DFT results

Calculations on monoclinic FeCs2H5 [C2/m] with HSE06 yield a theoretical band gap of 2.53 eV.
Calculations on rhombohedral CdCuF4 [R-3] with PBE yield a formation energy from the elements of -1.80 eV per atom.
Calculations on La2Os2Be2I [I4/mmm] with r2SCAN+rVV10 yield a formation energy from the elements of -0.58 eV per atom.
Calculations on orthorhombic TiICl2 [Cmcm] with r2SCAN+U+rVV10 yield a theoretical band gap of 1.59 eV.
With r2SCAN+rVV10, we obtain for RbK3S2 [Pn-3m] a mass per unit volume of 2.14 g cm⁻³, an E_compound − E_competing phases of 20 meV atom⁻¹ and an energy of cohesion of 2.87 eV per atom.
Calculations on ScRhPdSb [F-43m] with r2SCAN yield a V/N of 17.1 Å^3/atom.
Calculations on tetragonal Ba2O2F2 [I4/mmm] with r2SCAN yield a V/N of 17.6 Å^3/atom.
With r2SCAN, we obtain for rhombohedral RbOCN [R3m] a V/N of 23.0 Å^3/atom.
Calculations on tetragonal Rh5ScU2B2 [P4/mbm] with r2SCAN yield a highest magnetic moment on any atom of 2.05 Bohr magnetons, a saturation magnetisation μ_0M_s of 0.37 T, an absolute value of the spin polarization at EF of 66 % and an E(lowest non-FM order) − E(FM) of 4 meV per magnetic atom.
With r2SCAN, we obtain for monoclinic AuLaBa2O6 [C2/m] a V/N of 15.9 Å^3/atom.
With r2SCAN, we obtain for pyrite-type RuS2 a net spin moment of 0.00 μ_B/atom.
Calculations on tetragonal Pt2LaSi2 [P4/nmm] with r2SCAN yield a G of 48.1 GPa and an elastic modulus of 130 GPa.
Calculations on SrHg [Fd-3m] with r2SCAN yield a bulk modulus of 35 GPa.
With PBE, we obtain for Ti4H7 [P-43m] a mass per unit volume of 3.87 g cm⁻³, an E_compound − E_competing phases of 2 meV atom⁻¹, an energy of cohesion of 3.83 eV per atom and an electronic DOS g(EF) of 0.55 per eV per atom.
With HSE06, we obtain for hexagonal AlYO3 a theoretical band gap of 5.29 eV.
With r2SCAN, we obtain for trigonal VTi2C3 [P-3m1] a V/N of 9.7 Å^3/atom.
Calculations on RbCaPd4Tl2 [P2/m] with r2SCAN yield a V/N of 25.7 Å^3/atom.
With r2SCAN+rVV10, we obtain for Mg3TeO6 [R-3] a net spin moment of 0.00 μ_B/atom.
With r2SCAN+rVV10, we obtain for hexagonal SnGaCa [P6_3/mmc] a G of 35 GPa and an elastic modulus of 85 GPa.
Experimentally, MoLi2O4 (R-3) has a formation enthalpy of -1520 kJ/mol, or -2.251 eV/atom (298.15 K, National Bureau of Standards evaluation of thermochemical measurements). With HSE06, we obtain for tetragonal MoLi2O4 [I-4] a formation energy from the elements of -2.14 eV per atom.
With HSE06, we obtain for orthorhombic NbGaO4 [Pnc2] a theoretical Eg (direct) of 4.81 eV.
Calculations on CuMnO3 [P-1] with r2SCAN yield a V/N of 9.6 Å^3/atom.
With r2SCAN, we obtain for hexagonal Ni3Ti3BP2 [P-62m] a net spin moment of 0.00 μ_B/atom.
Measurements on H3PO2 (phase not stated) find a density of 1.49 g/cm³ (298 K). With optB86b-vdW, we obtain for monoclinic H3PO2 [P2_1] a mass per unit volume of 1.86 g cm⁻³ and an E_compound − E_competing phases of 49 meV atom⁻¹.